* Rb2KBa2W2O8(AsO4) [P-1]: r2SCAN0 magnetic moment 0.00 Bohr magnetons per atom
* Cs3NiO3 [P-1]: r2SCAN+U formation energy -1.27 eV atom⁻¹
* cubic Mg6HfS8 [Fm-3m, #225]: HSE06 V/N 18.8 A^3/atom
* SrCo2Al9 [Cmc21]: r2SCAN shear modulus G 57 GPa, elastic modulus 142 GPa
* tetragonal LiAlGe [P4/nmm, #129]: r2SCAN V/N 18.2 A^3/atom; vs measured: LiAlGe (F-43m): volume = 17.81 Å³/atom (293 K, diffraction)
* cubic Cs4Si4Te3Se7 [P213, #198]: r2SCAN+rVV10 shear modulus G 4 GPa, elastic modulus 12 GPa
* LiAlTiO4 [P4322]: r2SCANh computed direct gap Eg^dir 4.45 eV, mass density 3.58 g/cm^3, energy relative to competing phases 34 meV atom⁻¹
* LaLu2ScTe6 [Cmc21]: r2SCAN formation energy -1.55 eV atom⁻¹
* CoBe2 [P-62m]: r2SCAN compression modulus 185 GPa
* monoclinic ScS2 [C2/m, #12], temperature: 300: r2SCAN lattice thermal conductivity κL in the c direction at 300 K from the phonon BTE with the r2SCAN functional 9.43 W m⁻¹ K⁻¹
* tetragonal Cs2MgH2F2 [I4/mmm, #139], wavelength: 248, thickness: 2000, diameter: 50, bias: 3, gap: HSE06, bands: semilocal: AMSET (on r2SCAN's bands) electron mobility in the photodiode 15.7 cm2/V·s, μh (photodiode) 3.0 cm2/V·s
* BaMgPt2O6 [C2221]: HSE06 computed band gap Eg 3.90 eV